First-principles data

revPBE gives hexagonal F1 Li2 N1 in P-6m2 (P = 15 GPa) an average DOS within approximately ±0.2 eV of the Fermi level of 0.091 states/eV per atom.
LDA gives rhombohedral S3 Sb2 in R-3m an atomic volume of 22.7 A^3/atom. Experiment gives S3 Sb2 (Pnma) a volume of 24.30 Å³/atom (diffraction).
LDA gives a 2D sheet of S1 Se3 Zr2 (using the Sn2SSe3 cell parameters) a computed electronic band gap of 0.47 eV.
GFN1-xTB (tight binding) gives orthorhombic Ge1 Si5 in Pmma (P = 4.5 GPa) (remark: without LO-TO splitting) a highest phonon wavenumber at q = 0 (without LO–TO splitting) of 480 cm^-1.
GGA-PBEsol gives hexagonal hafnium tungsten nitride HfWN2 in P-6m2 an atomic volume of 10.8 A^3/atom.
PET-OMat-S (machine-learned potential) predicts that T′-La2CuO4 in I4/mmm (at 2 GPa) has an atomic volume of 14.3 A^3/atom. Measurements on La2CuO4 (Cmce) at ambient pressure find a volume of 13.58 Å³/atom (diffraction).
r²SCAN predicts that L10 FeNi has a total magnetic moment per atom of 1.76 μB per atom. When FeNi (alloy, Fm-3m) is measured, the saturation moment per atom is 1.64 μB (magnetic induction).
r²SCAN predicts that monoclinic NbW2Mo intermetallic in Pm (uniaxial strain ε = +0.75% along [100]) has an atomic volume of 16.3 A^3/atom.
PET-OMat-S (machine-learned potential) gives MgCuSe2 in Pmn21 a bulk modulus B0 of 53 GPa.
PET-OMAD-S+D3(BJ) (machine-learned potential) gives As2SeTe2 in R3m a modulus of rigidity (Hill average) of 23.45 GPa, an E_VRH of 62.22 GPa, an energy per atom referenced to the C2/m structure of -57.09 meV/atom and a Hill-averaged Poisson ratio of 0.327.
LDA gives hcp Re (P = 5 GPa) an average DOS within approximately ±0.2 eV of the Fermi level of 0.825 states/eV per atom and an average band velocity magnitude at EF of 5.812 10⁵ m/s.
LDA predicts that ferroelectric LiTaO3 in R3c (remark: doubtful: it includes the strain energy of another functional's geometry) has a formation energy of -3.02 eV atom⁻¹. Experiment gives it a formation enthalpy of -1419.2 kJ/mol (hexagonal, 298 K).
GGA-PBE predicts that trigonal zirconium tantalum niobium nitride ZrTaNb4N6 in P3m1 (P = 10 GPa) has an atomic volume of 10.7 A^3/atom.
PBE0@PBE predicts that orthorhombic As2 Ga3 In1 P2 in Pmm2 has a computed electronic band gap of 2.11 eV.
PET-OMat-S (machine-learned potential) predicts that monoclinic cobalt palladium silicide CoPdSi2 in P21 (uniaxial strain ε = +1.5% along [010]) has a strain energy per atom of 1.099 meV/atom and a uniaxial stress (tension positive) of 1.713 GPa.
PET-OMat-S (machine-learned potential) gives monoclinic cobalt palladium nickel silicide CoPdNi2Si8 in Cm (remark: without LO-TO splitting) a highest phonon wavenumber at q = 0 (without LO–TO splitting) of 391 cm^-1.
LDA predicts that rock-salt AgCl (rock-salt (B1) input geometry) has an atomic volume of 19.2 A^3/atom. Measurements on it find a volume of 21.33 Å³/atom (diffraction).
PET-OMat-S (machine-learned potential) predicts that a 2D sheet of copper manganese bromide Cu2MnBr6 (biaxial strain ε∥ = +3%) has a strain energy per atom of 3.716 meV/atom and an average in-plane stress σ2D (+ tensile, − compressive) of 0.410 N/m.
GGA-PBE gives orthorhombic MnFePdNi5 intermetallic in Amm2 (+3% equibiaxial strain in (001), other strain components zero) a mean NN distance of 2.535 angstrom, a shortest center-to-vertex distance in the Ni coordination polyhedron of 2.505 angstrom and a maximum distance from Ni to its first-shell neighbors of 2.706 angstrom.
PET-OMat-S (machine-learned potential) predicts that bcc Mo has a modulus of rigidity (Hill average) of 110.2 GPa, an E_VRH of 287.7 GPa, an elastic constant C11 of 434.9 GPa, an elastic constant C12 of 152.1 GPa, an elastic constant C44 of 93.22 GPa and a Hill-averaged Poisson ratio of 0.305. When it is measured, the shear modulus is 117 GPa (297 K), the Young's modulus is 317 GPa (bcc, 293 K), the C11 is 463.7 GPa (single crystal, 273 K), the C12 is 163 GPa (body-centered cubic, quoted earlier experiment), the C44 is 110 GPa (bcc) and the Poisson's ratio is 0.32.
PET-MAD-S 1.6 (machine-learned potential) gives orthorhombic As2 Ga5 P2 Sb1 in Imm2 (using the Al5P2As2Sb cell parameters) a modulus of rigidity (Hill average) of 41.34 GPa, an E_VRH of 101.4 GPa, a Hill-averaged Poisson ratio of 0.227, a longitudinal wave speed cL in a polycrystal of 4.887 km/s, a shear sound speed (polycrystalline) of 2.905 km/s and a θD from the mean sound velocity of 336.1 K.
MACE-MPA-0 (machine-learned potential) gives orthorhombic hafnium cobalt nickel silicide HfCoNiSi2 in Cccm a bulk modulus B0 of 172 GPa.
PBEsol+D3 predicts that rhombohedral Al1 As1 Ga1 Sb1 in R3m has a hole effective mass (harmonic mean over directions) of 0.125 m0.
BLYP+U gives cubic nickel mercury fluoride NiHgF3 in Pm-3m (↑↓↑↓ spin stacking of (111) planes) a total magnetic moment per atom of 0.00 μB per atom.
HSEsol predicts that MgZnAsF in P3m1 (at 6 GPa) has a computed minimum direct band gap of 2.143 eV.
LDA gives Fe3CoMnNi in P4mm an average DOS within approximately ±0.2 eV of the Fermi level of 1.558 states/eV per atom, a spin polarization around the Fermi energy of 3.23 % and a maximum local spin moment of 1.529 μ_B.
MACE-MPA-0 (machine-learned potential) predicts that monoclinic yttrium gallium aluminum nitride YGaAl4N6 in Cm (under biaxial strain of +3% in the (100) plane) has an atomic volume of 12.4 A^3/atom.
HSE06@PBE predicts that GaAlAs2 in P3m1 has a computed electronic band gap of 1.60 eV.
vdW-DF-cx predicts that orthorhombic Br2 Mn1 O2 Ti1 in Pmm2 (remark: doubtful: the gap is so narrow that the bands may be inverted) has a hole effective mass (harmonic mean over directions) of 1.597 m0.
PBEsol+D3 gives ZnGa2S4 in R-3m (remark: doubtful: it includes the strain energy of another functional's geometry) a formation energy of -0.89 eV atom⁻¹.
GGA-PBEsol predicts that tetragonal NbCu intermetallic in P4/mmm has a θD from the mean sound velocity of 350.8 K.
GGA-PBEsol gives beta-BeO a lowest zone-centre optic mode frequency (negative when imaginary) of 181.2 cm^-1, an average electronic part of the relative permittivity of 3.045, a long-wavelength refractive index n∞ averaged over polarisation directions of 1.745 and an extraordinary minus ordinary refractive index of -0.014. As measured, BeO (P63mc) has an electronic permittivity of 3 (optical dielectric constant). As measured, BeO (bromellite, P63mc) has a size of the birefringence of 0.015 (at 589 nm). As measured, BeO (hexagonal, P63mc) has a refractive index of 1.72 (at 589 nm).